DFT results

With B1WC, we obtain for C31H16Br2N9 (P-1) a computed minimum vertical band gap of 0.307 eV.
Calculations on ScNbO4 (#65) (+0.8% [100] uniaxial strain) with HSE06 yield a computed minimum vertical band gap of 3.721 eV and a hole conductivity effective mass (directional harmonic mean) of 1.968 m_0. In the lab, unstrained ScNbO4 (monoclinic wolframite-type, P2/c) shows a band gap of 4.8 eV (powder, UV-vis diffuse reflectance).
Calculations on Ru4CoCu3Al8 (#38) with optPBE-vdW yield a volume per atom of 13 Å³ per atom.
With r2SCAN, we obtain for Mg6TiO8 (#225) (-1% [001] uniaxial strain) a computed minimum vertical band gap of 4.177 eV.
With r2SCAN, we obtain for AlTeS (#14) (strained +4.5% in shear between [010] and [001]) an average DOS within approximately ±0.4 eV of the Fermi level of 0.196 states/eV per atom, a strain-induced change in total energy of 12.73 meV/atom and a shearing stress (τ) of 3.788 GPa.
With v2-sregTM, we obtain for LaCuN3 (#166) an average DOS within approximately ±0.4 eV of the Fermi level of 0.708 states/eV per atom.
Calculations on AuInF5 (#85) with PET-MAD-S 1.6 (machine-learned potential) (remark: doubtful: it includes the strain energy of another functional's geometry) yield a formation energy of -1.8 eV per atom.
Calculations on CdCoF5 (#71) (alternating spin-up and spin-down (110) planes) with r2SCAN yield a largest local magnetic moment (spin contribution) of 3.205 μB and a ΔE vs. the FM-initialized calculation of -99.63 meV per Co atom.